DFT results

We ran GGA-PBEsol on V$_2$SnCGe$_2$ (No. 119) and found that its E$_f$ is 0.3 eV/atom. We ran PET-MAD-S 1.6 (machine-learned potential) on Pb$_2$RbPBr$_2$ (No. 187) ((0001) biaxial strain, ε$_∥$ = +2%, ε$_⊥$ = 0) and found that its frequency of the lowest Γ-point optical mode (negative values denote imaginary frequencies) is 26.38 cm⁻¹. We ran PET-OMAD-S (machine-learned potential) on Mg2Pd3O8 (P63mc) and found that its frequency of the lowest Γ-point optical mode (negative values denote imaginary frequencies) is 76.07 cm⁻¹. We ran r²SCAN on AlB3As4 (Pmm2) and found that its computed electronic band gap is 0.9 eV. When GaAl4BN6 (Cm) (at 9 GPa) is calculated with GGA-PBE, the electron effective mass m* is 0.38 m₀. When a two-dimensional (2D) nanosheet of zirconium disulphide (+2% in-plane biaxial strain) is calculated with DFT-LDA, the strain energy is 8.868 meV per atom and the mean in-plane 2D stress (positive = tensile) is 1.814 N/m. We ran GGA-PBEsol on GeSi$_2$N$_4$ (No. 11) ((001)-plane biaxial strain: +1.5%) and found that its harmonic mean of the directional hole effective masses is 1.078 m₀ and its average in-plane stress (σ$_{xx}$ + σ$_{yy}$)/2 (tensile > 0) is 6.006 GPa. When Mn$_3$CuYO$_8$ (No. 156) is calculated with PBE+U, the lattice parameter along the a axis is 5.847 Å and the cell length c is 5.087 Å. We ran PET-OMAD-S (machine-learned potential) on ordered CdS$_{0.125}$Se$_{0.5}$Te$_{0.375}$ (No. 156) and found that its incompressibility is 47 GPa. In experiments on YTaO4 (C2/c), the highest zone-centre phonon is 825 cm⁻¹ (powder, Raman at room temperature). We ran DFT-LDA on yttrium orthotantalate (No. 119) (remark: without LO-TO splitting) and found that its highest phonon wavenumber at q = 0 (without LO–TO splitting) is 722 cm⁻¹. We ran MACE-MPA-0 (machine-learned potential) on CoMnV$_2$As$_2$ (No. 160) and found that its incompressibility is 176 GPa. When VSnO4 (Pnc2) is calculated with rSCAN (remark: doubtful: the gap is so narrow that the bands may be inverted), the harmonic mean of the directional hole effective masses is 1.587 m₀. When Ag$_4$NbZrSc$_2$ (No. 25) is calculated with PET-OMat-S (machine-learned potential), the incompressibility is 92 GPa. We ran GGA-PBEsol on NiRuSi$_4$ (No. 166) and found that its E$_f$ is -0.4 eV/atom. When V$_2$CN (No. 164) (+2% axial strain in the [0001] direction) is calculated with GGA-PBEsol, the average transverse strain is -0.565 %. We ran PBE0@PBE on SnLa$_2$CaO$_6$ (No. 148) (P = 3 GPa) and found that its computed electronic band gap is 7.0 eV. When WMo2NbSe8 (P-6m2) is calculated with GGA-PBEsol (remark: doubtful: it includes the strain energy of another functional's geometry), the E$_f$ is -0.7 eV/atom. When BiSbSe$_3$ (No. 160) (-0.5% axial strain in the [11$\bar{2}$0] direction) is calculated with PBE+D3(BJ), the lattice parameter along the a axis is 4.084 Å, the cell length c is 28.29 Å, the theoretical density is 6.944 g cm⁻³, the mean distance to the closest neighbouring atom is 2.862 Å, the shortest Se–neighbor distance in the first coordination shell is 2.807 Å and the longest Se bond length in the first coordination shell is 3.057 Å. We ran vdW-DF-cx on PdNiGe2 (P21/m) (+1.5% biaxial strain in the (010) plane) and found that its D(E) averaged from about 0.2 eV below to about 0.2 eV above E$_F$ is 0.357 states/eV per atom. When AlZnTi$_6$C$_2$ (No. 123) is calculated with GGA-PBE, the computed electronic band gap is 0.0 eV. When Ge$_2$N$_2$O (No. 44) (+3% axial strain in the [010] direction) is calculated with GLLB-SC, the harmonic mean of the directional hole effective masses is 1.161 m₀. When FeZnF$_5$ (No. 2) is calculated with r²SCAN, the net magnetic moment μ is 0.0 μ_B/atom. We ran GGA-PBEsol on NiAgSrAs$_2$ (No. 119) and found that its D(E) averaged from about 0.2 eV below to about 0.2 eV above E$_F$ is 0.369 states/eV per atom. Measurements on LaN (Fm-3m) find a density of 6.9 g/cm³ (X-ray density) and a = 5.293 Å (rocksalt (NaCl)). When rocksalt lanthanum mononitride is calculated with GGA-PBEsol, the theoretical density is 7.028 g cm⁻³, the mean distance to the closest neighbouring atom is 2.624 Å, the lattice parameter along the a axis is 5.248 Å and the ⟨d⟩ from the N site to its 6 NNs is 2.624 Å. We ran vdW-DF-cx on GeHfO$_4$ (No. 65) (-2.4% axial strain in the [001] direction) and found that its computed electronic band gap is 1.6 eV. When Ni$_3$Pt$_2$Co (No. 8) is calculated with EAM (force field), the V/N is 12 A^3/atom. We ran rev-vdW-DF2 on Ga$_4$N$_3$P (No. 187) and found that its V/N is 18 A^3/atom. In the lab, Si3N4 (P31c) shows an optical gap of 5.6 eV (powder, diffuse reflectance edge). When α-trisilicon tetranitride is calculated with BLYP, the computed minimum vertical band gap is 4.929 eV. When ordered AlAs$_{0.5}$Sb$_{0.5}$ (No. 156) is calculated with GGA-PBE (remark: without LO-TO splitting), the highest phonon wavenumber at q = 0 (without LO–TO splitting) is 345 cm⁻¹. We ran B3LYP on SnSi7 (P-43m) and found that its computed minimum vertical band gap is 1.307 eV. We ran GGA-PBE on VNb$_2$HfC$_4$ (No. 160) and found that its lattice parameter along the a axis is 3.151 Å, its cell length c is 30.71 Å, its theoretical density is 8.741 g cm⁻³, its mean distance to the closest neighbouring atom is 2.206 Å, its shortest Nb–neighbor distance in the first coordination shell is 2.225 Å and its longest Nb bond length in the first coordination shell is 2.242 Å. When Sc3In2Al3N8 (C2/m) (C2/m order with 33% unlike pairs) is calculated with DFT-LDA (remark: doubtful: it includes the strain energy of another functional's geometry), the E$_f$ is -1.4 eV/atom.